Simulation summary

ordered Hf0.5Zr0.5S2, two-dimensional (2D) nanosheet, under an in-plane biaxial strain of +2% by HSE06@PBE -> computed band gap 2.33 eV
Cs2TiF6 [P-3m1], +1.2% uniaxial strain along [1-100] by PET-OMat-S+D3(BJ) (machine-learned potential) -> volume 18.9 Å³ per atom [measured: unstrained Cs2TiF6 (P-3m1): volume 18.59 Å³/atom (295 K, diffraction)]
HT-clinoenstatite MgSiO3, +1.5% biaxial strain parallel to (001), zero out-of-plane strain by HSE06@PBE -> computed band gap 6.20 eV [measured: unstrained MgSiO3 (enstatite, Pbca): band gap 8.8 eV (300 K, normal-incidence specular reflectance)]
Pb2ZrTiO6 [Pmm2, no. 25], +1% biaxial strain parallel to (001), zero out-of-plane strain by HSE03 -> computed band gap 3.38 eV
ordered CdS0.5Te0.5 [Cm, no. 8] by GGA-PBEsol -> density of states within about 0.2 eV of the Fermi level 0.187 states/eV per atom, mean Fermi velocity 5.286 10⁵ m/s
ScAl2F9 [P4/mmm, no. 123] by GGA-PBEsol (remark: doubtful) -> computed band gap 5.64 eV
cubic BaZrO3, 4 GPa by GGA-PBEsol -> computed smallest direct gap 3.375 eV [measured: BaZrO3 (cubic perovskite, Pm-3m) at ambient pressure: smallest direct gap 4.89 eV (UV-visible transmittance)]
HfSe2 [Pa-3], at 2 GPa by PBE+D3(BJ) -> volume 22.8 Å³ per atom
SnCuO2 [Cm, no. 8] by rev-vdW-DF2 -> density of states within about 0.2 eV of the Fermi level 0.303 states/eV per atom
ordered Al0.75Ga0.25N [Pm-3m, no. 221], +1.5% biaxial strain parallel to (001) by LDA -> computed band gap 1.46 eV [measured: Al0.75Ga0.25N (alloy, wurtzite, P63mc): band gap 5.25 eV (film, 300 K, deep-UV photoluminescence)]
TaWS2Se2 [P3m1, no. 156] by PBE+D3(BJ) -> volume 19.3 Å³ per atom
Ga3AlN3As [P3m1, no. 156] by LDA -> volume 13.1 Å³ per atom
NbP [I41md, no. 109], +1% biaxial strain parallel to (001) by GGA-PBEsol (remark: without LO-TO splitting) -> highest zone-center phonon frequency 387 cm⁻¹ [measured: unstrained NbP (non-centrosymmetric body-centred tetragonal (NbAs type), I41md): highest zone-centre phonon 389.2 cm⁻¹ (single crystal, 300 K, polarized micro-Raman)]
Sr2Co2O5 [P4/mmm, no. 123], non-spin-polarized by GGA-PBE -> density of states within about 0.2 eV of the Fermi level 1.734 states/eV per atom, energy relative to the ferromagnetic start 592.7 meV per Co atom
Ba2RuTaO6 [Fm-3m, no. 225], uniaxial strain ∥ [001]: +3% by GGA-PBE -> density of states within about 0.2 eV of the Fermi level 0.344 states/eV per atom, spin polarisation near the Fermi level -84.12 %, largest spin moment on one atom 0.740 μB
MgZnGeSb2 [P-6m2, no. 187], 0.5 GPa by LAK -> density of states within about 0.2 eV of the Fermi level 0.335 states/eV per atom